Calculated properties

At the optB88-vdW level, Pt2SSe3 in P1 (remark: doubtful: it relaxed to a cell whose proportions differ from the given one's by over 8%) shows a volume of 21.3 Å^3/atom. According to DFT (PBEsol), W2AlCuO8 in P2 has a volume of 10.3 Å^3/atom. According to PBEsol+D3(BJ), GaAlAsSb in P3m1 has a volume of 25.0 Å^3/atom. According to r2SCAN+rVV10, Ge2Si in I4/mmm has a volume of 18.5 Å^3/atom. At the DFT (PBEsol) level, V4C in Pm-3m shows a volume of 12.2 Å^3/atom. At the DFT (PBE) level, AlScYN3 in C2/m (under uniaxial strain of +2.4% in the [001] direction) shows a volume of 11.8 Å^3/atom. According to Stillinger-Weber (force field), HgCdSSe in Pmm2 has a volume of 26.4 Å^3/atom. According to MACE-MPA-0 (machine-learned potential), gamma′-Ni2Fe2N ((001) in-plane biaxial strain of +2.4%) has a volume of 10.8 Å^3/atom. According to PET-OMat-S (machine-learned potential), YNaGe2O6 in P4/mmm (at 16 GPa) has a volume of 9.9 Å^3/atom. According to DFT (PBEsol), InGaAlN3 in P3m1 has a volume of 12.4 Å^3/atom. According to SevenNet-l3i5 (machine-learned potential), Ni4GeSi3 in R3 ((0001) in-plane biaxial strain of -1%) has a volume of 11.9 Å^3/atom. At the PET-OMAD-S (machine-learned potential) level, chalcopyrite silver gallium sulfide shows a volume of 21.0 Å^3/atom. In the lab, it shows a volume of 21.15 Å³/atom (diffraction). At the DFT-LDA level, ZrHf3O8 in Pmm2 shows a volume of 10.6 Å^3/atom. According to DFT (PBE), Co7Ru in Amm2 (under uniaxial strain of -1% in the [010] direction) has a volume of 11.2 Å^3/atom. At the r2SCAN+D3(BJ)-ATM level, thorianite (thorium dioxide) shows a volume of 14.6 Å^3/atom. Experimentally, ThO2 (Fm-3m) has a volume of 14.63 Å³/atom (diffraction). At the PET-OMat-S (machine-learned potential) level, Al3Ga3N5As in Cm ((010) in-plane biaxial strain of -2%) shows a volume of 12.5 Å^3/atom. According to PET-OMAD-S (machine-learned potential), MgZn3O4 in Amm2 has a volume of 12.4 Å^3/atom. At the LAK level, SnMgO2 in P21/m (under uniaxial strain of +0.5% in the [010] direction) shows a volume of 16.9 Å^3/atom. According to DFT (PBE), alpha-nickel(II) sulfide (relaxed from P63mc) has a volume of 13.4 Å^3/atom. As measured, NiS (P63/mmc) has a volume of 13.60 Å³/atom (diffraction). According to DFT (PBEsol), SnTiHf2O8 in Immm (under uniaxial strain of +0.75% in the [010] direction) has a volume of 11.9 Å^3/atom. According to DFT (PBE), Cu2Zn in I4/mmm has a volume of 12.7 Å^3/atom. According to PBE+U, Mg2CrGaO5 in P63/mmc has a volume of 11.3 Å^3/atom. According to DFT-LDA, MgCd2S3 in P3m1 has a volume of 23.1 Å^3/atom. At the GFN1-xTB (tight binding) level, MoWSe4 in P-6m2 ((0001) in-plane biaxial strain of -2%) (remark: doubtful: it relaxed to a cell whose proportions differ from the given one's by over 8%) shows a volume of 18.7 Å^3/atom. At the DFT (PBE) level, TaBiPb2O6 in Pmm2 (at 1.5 GPa) shows a volume of 17.2 Å^3/atom. At the rev-vdW-DF2 level, Sn5Ge3O8 in Cm (at 1.5 GPa) shows a volume of 16.0 Å^3/atom. At the DFT (PBEsol) level, SnGeSiN4 in Cm ((001) in-plane biaxial strain of -0.5%) shows a volume of 10.4 Å^3/atom. According to MEAM (force field), Mn (manganese) in I-43m has a volume of 12.4 Å^3/atom. Experimentally, it has a volume of 12.21 Å³/atom (298 K, diffraction). At the DFT (PBEsol) level, Nb5HfN6 in R32 shows a volume of 10.6 Å^3/atom. At the DFT (PBE) level, In2Ag8AuSb in Amm2 shows a volume of 19.5 Å^3/atom. According to DFT (PBEsol), calcite-type manganese carbonate has a volume of 10.0 Å^3/atom. When it is measured, the volume is 10.32 Å³/atom (diffraction). According to DFT (PBE), PbCsCl2Br perovskite in P4/mmm (under uniaxial strain of -3% in the [100] direction) has a volume of 39.3 Å^3/atom.